DFT results

| Crystal | Space group | Case | experiment | Theory | Result |
|---|---|---|---|---|---|
| Sc4InN5 | R-3m | +1.12% shear strain between [0001] and [1-100] | - | GGA-PBEsol | direction-averaged hole mass mh (harmonic mean) 0.382 m₀; strain-induced change in total energy 0.544 meV atom⁻¹; shear component of the stress tensor 1.357 GPa |
| RuCoAl2 | P4/mmm | - | - | MACE-MPA-0 (machine-learned potential) | volume 13 Å3/atom |
| Tl2InBi3 | P-3m1 | - | - | PET-OMat-S (machine-learned potential) | formation energy from the elements 0.1 eV per atom |
| TiSSe | - | atomically thin sheet | - | WC | average in-plane Young's modulus of the sheet 70.40 N/m |
| Cs2CdPbCl6 | Fm-3m | - | - | GGA-PBEsol | formation energy from the elements -1.5 eV per atom |
| high quartz (SiO2) | - | under uniaxial strain of +1% in the [11-20] direction | unstrained SiO2 (α-quartz, P3121): band gap = 8.9 eV | LDA | theoretical energy band gap 5.5 eV |
| rocksalt SnSb | - | - | volume = 28.79 Å³/atom (diffraction) | LDA | volume 28 Å3/atom |
| MoNb2N3 | P-3m1 | - | - | GGA-PBE | formation energy from the elements -0.7 eV per atom |